First-principles data

compound & space group & system & functional & remark & result & measured \\
\hline
Pb2ScNbO6 & C2/m & - & LMBJ & - & harmonic average of the effective mass of holes over crystal directions 0.768 mₑ & - \\
Ba3Ga4Ge2 & C2/m & - & r2SCAN+D3(BJ) & - & DOS within ~0.2 eV of E$_F$ 0.387 states/eV per atom & - \\
orthorhombic Hf$_4$TiAl$_3$ & Fmmm & - & r²SCAN & - & ρ$_{calc}$ 9.275 g/cm^3; average nearest-neighbour interatomic distance 2.925 angstrom; lattice parameter a 6.156 angstrom; lattice parameter b 7.929 angstrom; c-axis length 12.36 angstrom; average distance from the Hf site to its 12 nearest neighbors 2.993 angstrom & - \\
cubic Pb$_2$AlNbO$_6$ & Fm$\bar{3}$m & - & GLLB-SC & - & harmonic average of the effective mass of holes over crystal directions 0.525 mₑ & - \\
orthorhombic TiTaCo$_2$Al$_4$ & Pmm2 & +0.75% biaxial strain in the (010) plane & r²SCAN & - & cell volume per atom 14 Å³ per atom & - \\
tetragonal BaSiN$_2$ & I$\bar{4}$2d & - & LAK & - & average electron effective mass 0.80 mₑ & - \\
α-carbon tetrafluoride & C2/c & - & HSE06+D3 & - & calculated electronic band gap 11.8 eV & - \\
rhombohedral Ti$_3$NiS$_6$ & R$\bar{3}$ & +3% uniaxial strain along [1-100], other dimensions held & r²SCAN & - & average nearest-neighbour interatomic distance 2.402 angstrom; minimum first-shell distance around Ni 2.382 angstrom; longest Ni bond length in the first coordination shell 2.408 angstrom & - \\
tetragonal Fe$_5$CoRh$_2$ & P4/mmm & - & MACE-MPA-0 (machine-learned potential) & - & bulk modulus K 204 GPa & - \\
NbMoW5 & Cm & +3% biaxial strain in the (001) plane & MACE-MPA-0 (machine-learned potential) & - & cell volume per atom 17 Å³ per atom & - \\
rhombohedral NaScS$_2$ & R$\bar{3}$m & - & DD-r2SCANH & - & calculated minimum direct band gap 4.022 eV & - \\
tetragonal Sc$_5$PSe$_4$ & I4/m & at 2 GPa & r²SCAN & - & cell volume per atom 20 Å³ per atom & - \\
CaLaMn4Ge4 & P4/mmm & - & r²SCAN & doubtful & frequency of the lowest Γ-point optical mode (negative values denote imaginary frequencies) 76.01 cm^-1 & - \\
monoclinic La$_8$Cu$_2$Ag & C2/m & - & r²SCAN & - & DOS within ~0.4 eV of E$_F$ 1.010 states/eV per atom & - \\
tetragonal Pb$_2$Zn$_2$SeTe$_3$ & P$\bar{4}$m2 & - & GGA-PBEsol & - & cell volume per atom 34 Å³ per atom & - \\
trigonal Ag$_2$CrO$_2$ & P$\bar{3}$m1 & spins up-up-down & HSE12s & - & highest spin magnetic moment among all atomic sites 2.847 Bohr magnetons & - \\
Ti3VFe4 & P4/mmm & - & EV93 & - & DOS within ~0.2 eV of E$_F$ 0.814 states/eV per atom & - \\
orthorhombic Cu$_2$HgSiO$_4$ & Pmn2$_1$ & -2.25% uniaxial strain along [010], other dimensions held & GGA-PBEsol & - & energy difference ΔE with respect to the unstrained lattice 2.928 meV per atom; uniaxial stress σ (positive in tension) -2.788 GPa & - \\
Zr2Al3 & Fdd2 & -2% biaxial strain in the (001) plane & GGA-PBEsol & - & cell volume per atom 18 Å³ per atom & - \\
orthorhombic HoSCl & Pmmn & +0.75% uniaxial strain along [001] & rev-vdW-DF2 & - & lattice parameter a 4.010 angstrom; lattice parameter b 5.325 angstrom; c-axis length 7.396 angstrom; ρ$_{calc}$ 4.888 g/cm^3; average nearest-neighbour interatomic distance 2.671 angstrom; minimum first-shell distance around Ho 2.654 angstrom & - \\
rhombohedral TiInF$_6$ & R$\bar{3}$m & - & HSE & - & highest spin magnetic moment among all atomic sites 0.503 Bohr magnetons & - \\
tetragonal MnFe$_4$Co$_{15}$ & P4/mmm & - & r²SCAN & - & enthalpy of formation 0.0 eV atom⁻¹ & - \\
trigonal BaGdO$_6$I & P312 & - & LC-ωPBE & - & highest spin magnetic moment among all atomic sites 6.804 Bohr magnetons & - \\
cubic HfPdNiGa & F$\bar{4}$3m & - & GGA-PBEsol & - & frequency of the lowest Γ-point optical mode (negative values denote imaginary frequencies) 94.51 cm^-1 & - \\
orthorhombic Ga$_2$ZnN & Cmcm & - & BEEF-vdW & doubtful: it includes the strain energy of another functional's geometry & enthalpy of formation 0.2 eV atom⁻¹ & - \\
tetragonal CrTiNbN$_3$ & I4mm & - & HSE & not the ground state; doubtful: it includes the strain energy of another functional's geometry & enthalpy of formation -1.1 eV atom⁻¹ & - \\
rhombohedral Na$_3$InCl$_6$ & R3 & - & r²SCAN & - & cell volume per atom 25 Å³ per atom & - \\
K2NiF4-type calcium orthogermanate & - & -1.5% biaxial strain in the (001) plane & rigid-ion Morse (force field) & - & cell volume per atom 12 Å³ per atom & unstrained Ca2GeO4 (Pnma): volume = 14.46 Å³/atom (295 K, diffraction) \\
triclinic C$_{12}$H$_{14}$N$_4$O$_6$Zn & P$\bar{1}$ & at 1 GPa & rVV10 & - & cell volume per atom 9 Å³ per atom & C12H14N4O6Zn (P-1) at ambient pressure: volume = 10.34 Å³/atom (273 K, diffraction) \\
orthorhombic Ir$_3$Fe$_3$Cu$_2$ & Cmmm & -2.4% biaxial strain in the (001) plane & HSE & - & net magnetic moment μ 1.6 μB per atom & - \\
monoclinic LiLa$_2$TaO$_6$ & P2$_1$/c & at 3 GPa & r2SCAN+D3(BJ)-ATM & doubtful & harmonic average of the effective mass of holes over crystal directions 1.470 mₑ & - \\
tetragonal CsRbRhCl$_4$Br$_2$ & I$\bar{4}$m2 & - & MS-PBEl & doubtful: it includes the strain energy of another functional's geometry & enthalpy of formation -1.1 eV atom⁻¹ & - \\